Computed values

Crystal & Space group & Case & Method & Remark & Result & measured \\
\hline
CuInBr4 (copper indium bromide) & C2/m, No. 12 & +1.2% biaxial strain in the (100) plane & rev-vdW-DF2 & - & energy relative to the unstrained cell 1.436 meV/atom; mean in-plane stress, positive in tension 0.757 GPa & - \\
Ti3MoAl2 & Cmmm & -1.5% biaxial strain in the (100) plane & DFT-r2SCAN & - & volume 16 Å³ per atom & - \\
intermetallic Fe2CoPt2Ni3 & Pmmm, No. 47 & - & revTPSS & - & density of states within about 0.2 eV of the Fermi level 0.568 states/eV per atom; spin polarisation near the Fermi level -39.08 %; largest spin moment on one atom 3.026 μB & - \\
intermetallic TiCu3 & Fm-3m, No. 225 & - & AM05 & - & formation energy -0.1 eV per atom & - \\
H8Si & I-4m2, No. 119 & at 2 GPa & DFT (LDA) & - & lowest optical phonon at the zone centre (negative if imaginary) 107.6 cm⁻¹ & - \\
Nb2MoO8 & Cmm2 & +3% biaxial strain in the (001) plane, other dimensions held & DFT-HSE06 & - & calculated smallest direct gap 2.852 eV; mean in-plane stress, positive in tension 14.21 GPa & - \\
intermetallic Sr4Hg3Ga & Pmm2, No. 25 & - & rVV10 & doubtful: it includes the strain energy of another functional's geometry & formation energy -0.5 eV per atom & - \\
MgCdS2 (magnesium cadmium sulfide) & Pmc21, No. 26 & - & DFT-PBEsol & - & volume 24 Å³ per atom & - \\
Ba10N4S3Se & P1, No. 1 & - & HSE12s+SOC & - & mean electron effective mass 0.39 electron masses & - \\
orthorhombic Sr2Ge & Pnma & - & DFT-r2SCAN & - & volume 34 Å³ per atom & volume = 33.67 Å³/atom (diffraction) \\
intermetallic TiHf5NiPt & Pmm2, No. 25 & - & r2SCAN+rVV10 & - & density of states within about 0.2 eV of the Fermi level 1.112 states/eV per atom & - \\
F14N2Pd & I4/m, No. 87 & +4.5% biaxial strain in the (001) plane & PET-OMAD-S+D3(BJ) (machine-learned potential) & - & volume 14 Å³ per atom & - \\
intermetallic Ir2Rh3Ag & P3m1, No. 156 & +0.75% uniaxial strain along [0001] & DFT-PBEsol & - & volume 14 Å³ per atom & - \\
MnIrO4 (manganese iridium oxide) & Pmc21, No. 26 & - & r2SCAN+D3(BJ) & doubtful: differences from other cells or methods may come from unequal k-meshes, smearings or other settings & spin polarisation near the Fermi level 58.74 % & - \\
Co5Al4Si (cobalt aluminum silicide) & P4/mmm, No. 123 & - & DFT (LDA) & - & density of states within about 0.2 eV of the Fermi level 0.666 states/eV per atom; largest spin moment on one atom 0.000 μB & - \\
Hf3Se2Te4 & P-3m1, No. 164 & - & rVV10 & - & formation energy -0.9 eV per atom & - \\
intermetallic CrFe2Ni5 & I4/mmm, No. 139 & -3% biaxial strain in the (001) plane & DFT (LDA) & doubtful & density of states within about 0.2 eV of the Fermi level 0.975 states/eV per atom; spin polarisation near the Fermi level -62.69 %; largest spin moment on one atom 2.208 μB & - \\
AgHgPS2O2 & C2 & - & MACE-MPA-0 (machine-learned potential) & - & bulk modulus 25 GPa & - \\
V2WN3 & P3 & - & rev-vdW-DF2 & - & density of states within about 0.4 eV of the Fermi level 0.618 states/eV per atom & - \\
V2Mn3CoSi2 (vanadium manganese cobalt silicide) & R3m, No. 160 & - & DFT-HSE06 & - & formation energy 0.0 eV per atom & - \\
ScGaAl2O6 (scandium gallium aluminum oxide) & P-3m1, No. 164 & -1.5% uniaxial strain along [0001] & DFT-PBEsol & - & energy relative to the unstrained cell 2.049 meV/atom; uniaxial stress, positive in tension -4.120 GPa & - \\
PdNi2CuIn2 & Cmmm & - & DFT-r2SCAN & - & density 8.396 g/cm³; mean distance to the nearest neighbour 2.597 Å; lattice constant a 5.200 Å; lattice constant b 8.900 Å; lattice constant c 4.418 Å; mean distance from the Cu site to its 6 nearest neighbours 2.585 Å & - \\
intermetallic FeRh3Ni3 & I4mm, No. 107 & on the lattice of FeCo3Ni3 & DFT-PBEsol & - & density of states within about 0.2 eV of the Fermi level 1.460 states/eV per atom; spin polarisation near the Fermi level -3.44 %; largest spin moment on one atom 1.737 μB & - \\
Cd4MgS3Te2 & Cm, No. 8 & - & DFT-PBEsol & - & calculated smallest direct gap 0.723 eV & - \\
Al2CuAgO4 (aluminum copper silver oxide) & P-6m2, No. 187 & - & HSE12s & - & calculated band gap 2.5 eV & - \\
intermetallic Co2Pb5 & R-3m, No. 166 & - & MACE-MPA-0 (machine-learned potential) & - & shear modulus (Hill average) 16.54 GPa; Young's modulus (Hill average) 44.75 GPa; elastic constant C11 71.05 GPa; elastic constant C12 32.01 GPa; elastic constant C13 41.06 GPa; elastic constant C33 93.10 GPa & - \\
intermetallic EuCu & P63/mmc, No. 194 & - & DFT-r2SCAN & - & net magnetic moment 3.8 μB per atom & - \\
FePdNi & Ama2 & - & PET-OMat-S (machine-learned potential) & - & formation energy 0.0 eV per atom & - \\
C4H8N2O4 & C2/m, No. 12 & at 8 GPa & HSE06+D3 & - & lattice constant a 8.162 Å; lattice constant b 10.22 Å; lattice constant c 3.406 Å; density 1.833 g/cm³; mean distance to the nearest neighbour 1.118 Å; shortest distance from N to its first shell of neighbours 1.023 Å & C4H8N2O4 (C2/m): a = 8.205, b = 10.506, c = 4.146 Å (X-ray diffraction, on the paper's own axes) \\
K2LiScBr6 (potassium lithium scandium bromide) & I4/m, No. 87 & +0.75% biaxial strain in the (001) plane & r2SCAN0 & - & calculated band gap 5.6 eV & - \\
LuWN3 & R3c & - & DFT-PBEsol & - & mean electron effective mass 0.51 electron masses & - \\
NbSe2Te2Zr & P-3m1, No. 164 & on the lattice of ZrTiSe2Te2 & OFR2 & - & density of states within about 0.2 eV of the Fermi level 0.630 states/eV per atom & - \\